DFT results

In the lab, unstrained ZnGeN2 (Pna21) shows a volume of 11.40 Å³/atom (diffraction).
Q: What does DFT-PBEsol give for zinc germanium dinitride (ZnGeN2) in P21/c (-1.5% (001) biaxial strain)?
A: The volume is 11.8 Å³/atom.

Q: What does DFT-PBEsol give for FeTaO2Se2 in P2/m ([001] axis strained uniaxially by +1.5%)?
A: The density of states within about 0.4 eV of the Fermi level is 0.522 states/eV per atom, the largest spin moment on one atom is 3.081 μB, the energy relative to the unstrained cell is 0.910 meV/atom and the uniaxial stress, positive in tension is 1.294 GPa.